Simulation summary

MnCdPI (P3m1, no. 156) by DFT-PBE → energy of formation -0.06 eV per atom
LuFe6Ge3Si3 (P-6m2) by SevenNet-l3i5 (machine-learned potential) → shear modulus (Hill average) 73.34 GPa, Young's modulus (Hill average) 190.9 GPa, elastic constant C11 258.1 GPa, elastic constant C12 127.0 GPa, elastic constant C13 76.21 GPa, elastic constant C33 372.2 GPa
ordered W0.5Mo0.5S0.75Se1.25 (Cm, no. 8) by PBE+D3(BJ) → hole mass (harmonic mean over directions) 0.822 m_e
NaCuPdH4 (I-4m2) by SCAN (remark: doubtful) → density of states within about 0.2 eV of the Fermi level 0.042 states/eV per atom
Nb2C (P-3m1), -0.5% biaxial strain in the (0001) plane by MACE-MPA-0 (machine-learned potential) → energy relative to the unstrained cell 0.983 meV/atom, mean in-plane stress, positive in tension -2.263 GPa
SrSc2PbO6 (R32, no. 155) by DFT-PBE → mean electron mass 0.31 electron masses
Y2NiAlO6 (R-3, no. 148), +1% biaxial strain in the (0001) plane by SevenNet-0 (machine-learned potential) → volume 11.0 Å³ per atom
TaNb2N3 (Cm, no. 8), +3% biaxial strain in the (001) plane, other dimensions held by DFT-PBE → mean distance to the nearest neighbour 2.239 Å, shortest distance from N to its first shell of neighbours 2.222 Å, longest distance from N to its first shell of neighbours 2.306 Å
AuAlSb4O12 (P2/m, no. 10), +1.6% biaxial strain in the (010) plane, other dimensions held by DFT-PBE (remark: doubtful) → density of states within about 0.4 eV of the Fermi level 0.104 states/eV per atom
ZrTl (P4/nmm, no. 129), on the lattice of ZrAg by DFT-r2SCAN → mean distance to the nearest neighbour 2.934 Å, mean distance from the Tl site to its 14 nearest neighbours 3.178 Å
wurtzite BeTe (P63mc), -1.5% biaxial strain in the (0001) plane by HSE06@PBE (remark: doubtful: the step to a band edge, which was taken from another method's bands, may not hold here) → calculated band gap 2.63 eV [measured: unstrained BeTe (zincblende, F-43m): band gap = 2.7 eV]
Pb2ScBiO6 (P4/mmm, no. 123), at 1.5 GPa by CHGNet 0.3.0 (machine-learned potential) → volume 14.7 Å³ per atom
NiClI, sheet, +2.4% biaxial strain in its plane by LDA+U (remark: doubtful) → largest spin moment on one atom 1.538 μB
CdHg2Te3 (Imm2, no. 44), -3% biaxial strain in the (010) plane by mBJ → calculated band gap 0.53 eV
GaAl6SbAs6 (Cm) by DFT-r2SCAN → volume 23.7 Å³ per atom
RuCoNi (I4mm, no. 107) by DFT-PBEsol (remark: doubtful) → net moment 0.39 μB per atom
InGa2P2As (P3m1) by revPBE+D3(BJ) → mean electron mass 0.07 electron masses
ordered W0.25Mo0.75SSe (Pm, no. 6), -3% biaxial strain in the (001) plane, other dimensions held by PBE+D3(BJ) → mean distance to the nearest neighbour 2.423 Å, shortest distance from Se to its first shell of neighbours 2.504 Å, longest distance from Se to its first shell of neighbours 2.517 Å
LiIn (Pm-3m, no. 221) by DFT-PBEsol → density of states within about 0.2 eV of the Fermi level 0.296 states/eV per atom, mean Fermi velocity 12.43 10⁵ m/s
ordered Ge0.25Si0.75O2 (Immm, no. 71), +1.5% biaxial strain in the (010) plane by rigid-ion Morse (force field) (remark: without LO-TO splitting) → top optical phonon 1010 cm⁻¹
BaAl2ZrO6 (R32, no. 155) by vdW-DF → calculated smallest direct gap 3.137 eV
ordered In0.5Ga0.5As (Cm, no. 8) by MACE-MPA-0 (machine-learned potential) → energy of formation -0.28 eV per atom
Sc2LaAlO6 (R3), at 9 GPa by DFT (LDA) → hole mass (harmonic mean over directions) 1.817 m_e
CoCrCl6, sheet, +4% uniaxial strain along a shortest lattice vector by DFT-PBEsol → net moment 0.38 μB per atom